DFT results

1. YGaSnSi (#123): WC density of electronic states g(E) within roughly 0.2 eV on either side of the Fermi level 0.418 states/eV per atom
2. Ni3N2 (#167): vdW-DF-cx density of electronic states g(E) within roughly 0.2 eV on either side of the Fermi level 1.126 states/eV per atom
3. ordered SrIrGe0.5Si0.5 (#99): DFT-LDA (remark: doubtful: it relaxed to a cell whose proportions differ from the given one's by over 8%) density of electronic states g(E) within roughly 0.2 eV on either side of the Fermi level 0.535 states/eV per atom
4. CoCuAs (P4/nmm): r²SCAN+SOC density of electronic states g(E) within roughly 0.2 eV on either side of the Fermi level 0.577 states/eV per atom, maximum local spin moment 0.642 μB, maximum absolute site-resolved orbital moment m_orb 0.007 μB
5. ScNiC2 (P4/nmm): DFT (r2SCAN) density of electronic states g(E) within roughly 0.2 eV on either side of the Fermi level 0.392 states/eV per atom, Voigt–Reuss–Hill shear modulus 100.9 GPa, polycrystalline Young's modulus (Hill) 258.5 GPa, single-crystal elastic constant C11 323.0 GPa, single-crystal elastic constant C12 149.0 GPa, single-crystal elastic constant C13 103.1 GPa
6. Heusler Co2MnGa (Fm-3m), -2.4% uniaxial strain along [110]: DFT (PBEsol) density of electronic states g(E) within roughly 0.2 eV on either side of the Fermi level 0.549 states/eV per atom, mean carrier speed at the Fermi energy 1.880 10⁵ m/s, spin polarisation of the electronic states near the Fermi level 76.09 %, maximum local spin moment 2.643 μB, MAE (positive for easy axis) -0.013 meV atom⁻¹, MAE density (easy axis if positive) -0.185 MJ/m³ [experimental value: unstrained Co2MnGa (L21, Fm-3m): ordered moment 3 μB (for Mn)]
7. TiCu5 (#216), +1.5% uniaxial strain along [110]: hybrid DFT (HSE06) density of electronic states g(E) within roughly 0.2 eV on either side of the Fermi level 0.489 states/eV per atom, strain energy 1.525 meV atom⁻¹, applied uniaxial stress (σ > 0 for tension) 2.494 GPa
8. TiC (titanium(IV) carbide) (#65): DFT (r2SCAN) density of electronic states g(E) within roughly 0.2 eV on either side of the Fermi level 0.259 states/eV per atom, mean carrier speed at the Fermi energy 5.355 10⁵ m/s
9. CaLaRu4Ge4 (#123): WC density of electronic states g(E) within roughly 0.2 eV on either side of the Fermi level 0.512 states/eV per atom
10. LaPtGaN (P4/nmm): MN12-L density of electronic states g(E) within roughly 0.2 eV on either side of the Fermi level 0.289 states/eV per atom
11. ordered ScNbFeSi0.5Ge1.5 (#8), +0.75% biaxial strain in the (100) plane: hybrid DFT (HSE06) density of electronic states g(E) within roughly 0.2 eV on either side of the Fermi level 0.442 states/eV per atom, strain energy 1.528 meV atom⁻¹, mean in-plane stress σ∥ (positive = tensile) 2.093 GPa
12. PtBiSe (Pmn21), +2.25% shear strain between [001] and [100]: hybrid DFT (HSE06) density of electronic states g(E) within roughly 0.2 eV on either side of the Fermi level 0.438 states/eV per atom
13. Au6Si (#166): DFT (r2SCAN) density of electronic states g(E) within roughly 0.2 eV on either side of the Fermi level 0.271 states/eV per atom
14. La2MnCuSi4 (#38): DFT-LDA density of electronic states g(E) within roughly 0.2 eV on either side of the Fermi level 0.644 states/eV per atom, spin polarisation of the electronic states near the Fermi level -39.49 %, maximum local spin moment 2.196 μB
15. FeCo3Al2 (#123), +1% uniaxial strain along [001]: MGGAC density of electronic states g(E) within roughly 0.2 eV on either side of the Fermi level 0.218 states/eV per atom, spin polarisation of the electronic states near the Fermi level 31.97 %, maximum local spin moment 3.031 μB
16. Y5N (R-3m), -1.5% uniaxial strain along [1-100]: DFT (r2SCAN) density of electronic states g(E) within roughly 0.2 eV on either side of the Fermi level 0.999 states/eV per atom, strain energy 1.723 meV atom⁻¹, applied uniaxial stress (σ > 0 for tension) -1.352 GPa
17. SbNiF6 (#148), at 1.5 GPa: LDA (VWN) density of electronic states g(E) within roughly 0.2 eV on either side of the Fermi level 0.330 states/eV per atom, spin polarisation of the electronic states near the Fermi level -70.80 %, maximum local spin moment 1.413 μB
18. Sr2FeZnO6 (#225): DFT-LDA density of electronic states g(E) within roughly 0.2 eV on either side of the Fermi level 0.476 states/eV per atom, spin polarisation of the electronic states near the Fermi level -73.49 %, maximum local spin moment 2.157 μB
19. Y2TiMoCSi2 (Cm): DFT (PBEsol) density of electronic states g(E) within roughly 0.2 eV on either side of the Fermi level 0.634 states/eV per atom
20. Mn2PdIn (F-43m): MS-PBEl density of electronic states g(E) within roughly 0.2 eV on either side of the Fermi level 0.456 states/eV per atom, mean carrier speed at the Fermi energy 4.936 10⁵ m/s, spin polarisation of the electronic states near the Fermi level -5.46 %, maximum local spin moment 3.936 μB
21. FeIr6Cu (#123), -1.2% uniaxial strain along [110]: SOGGA density of electronic states g(E) within roughly 0.2 eV on either side of the Fermi level 1.192 states/eV per atom, maximum local spin moment 0.000 μB
22. Pd7Ge (Fm-3m), +1.2% biaxial strain in the (001) plane: DFT (PBEsol) density of electronic states g(E) within roughly 0.2 eV on either side of the Fermi level 1.295 states/eV per atom, strain energy 1.494 meV atom⁻¹, mean in-plane stress σ∥ (positive = tensile) 1.440 GPa
23. Hf2Ni3CuAl2 (P3m1), at 9 GPa: OFR2 density of electronic states g(E) within roughly 0.2 eV on either side of the Fermi level 0.395 states/eV per atom
24. MgErIr4 (F-43m): DFT (PBEsol) density of electronic states g(E) within roughly 0.2 eV on either side of the Fermi level 1.727 states/eV per atom, spin polarisation of the electronic states near the Fermi level -53.98 %, maximum local spin moment 2.653 μB
25. L12 Fe3Ge, +2% uniaxial strain along [001], other dimensions held: DFT-LDA density of electronic states g(E) within roughly 0.2 eV on either side of the Fermi level 1.059 states/eV per atom, mean carrier speed at the Fermi energy 1.918 10⁵ m/s, spin polarisation of the electronic states near the Fermi level -47.60 %, maximum local spin moment 1.948 μB, MAE (positive for easy axis) 0.029 meV atom⁻¹, MAE density (easy axis if positive) 0.410 MJ/m³ [experimental value: unstrained Fe3Ge (Pm-3m): ordered moment 2.2 μB (for Fe, by magnetisation measurements)]
26. Ru7Ni (#225): PBEsol+SOC (remark: doubtful) density of electronic states g(E) within roughly 0.2 eV on either side of the Fermi level 0.984 states/eV per atom
27. ordered Cd0.8Hg0.2Se0.2Te0.8 (#107): r²SCAN+rVV10 density of electronic states g(E) within roughly 0.2 eV on either side of the Fermi level 0.361 states/eV per atom
28. MgSc4Al5 (#123), +3% biaxial strain in the (001) plane: hybrid DFT (HSE06) density of electronic states g(E) within roughly 0.2 eV on either side of the Fermi level 0.467 states/eV per atom, strain energy 5.659 meV atom⁻¹, mean in-plane stress σ∥ (positive = tensile) 0.044 GPa
29. ScPt2Co (#123): hybrid DFT (HSE06) density of electronic states g(E) within roughly 0.2 eV on either side of the Fermi level 0.263 states/eV per atom, spin polarisation of the electronic states near the Fermi level -50.27 %, maximum local spin moment 2.204 μB
30. MgPtNiIn (#216): r²SCAN-L density of electronic states g(E) within roughly 0.2 eV on either side of the Fermi level 0.521 states/eV per atom, mean carrier speed at the Fermi energy 6.627 10⁵ m/s
31. Ge3Sn4 (#164): DFT (PBEsol) density of electronic states g(E) within roughly 0.2 eV on either side of the Fermi level 0.514 states/eV per atom
32. CoPd5 (#187): vdW-DF density of electronic states g(E) within roughly 0.2 eV on either side of the Fermi level 1.431 states/eV per atom, spin polarisation of the electronic states near the Fermi level -34.20 %, maximum local spin moment 1.984 μB